compound	symmetry	case	method	result	experimental value
MnPt5As	P4/mmm, no. 123	-	BEEF-vdW	magnetic moment per atom 0.65 Bohr magnetons per atom	saturation moment per atom = 0.5059 μB (tetragonal MgPt5As-type, powder, 1.8 K, field-dependent magnetisation)
B4P2AsSb	Cm, no. 8	Sn incorporated on the As sublattice, 1 in 4	PET-OMat-S+D3(BJ) (machine-learned potential)	substitution energy 1.50 eV	-